Computed values

Formula	Symmetry	Theory	Remark	Result	experimental value
WCoN2	#194	r2SCAN	-	largest atomic moment 2.46 μB; lead of parallel spins over the best other order -9 meV per magnetic atom	-
SnPtCe	#189	r2SCAN	the magnetic order is undecided	largest atomic moment 0.99 μB; magnetisation 0.18 T; size of the spin polarisation at Fermi level 33 %; lead of parallel spins over the best other order 1 meV per magnetic atom	SnPtCe (Pnma): ordered moment 0.84 μB (for Ce, the root mean square of a modulated moment, at 2 K, by neutron diffraction, on a single crystal)
Fe2TiSc3Si4	#8	r2SCAN	-	largest atomic moment 1.84 μB; magnetisation 0.00 T; size of the spin polarisation at Fermi level 0.0 %	-
TcCa2O4	#55	r2SCAN	-	largest atomic moment 1.71 μB; magnetisation 0.00 T; lead of parallel spins over the best other order -8 meV per magnetic atom	-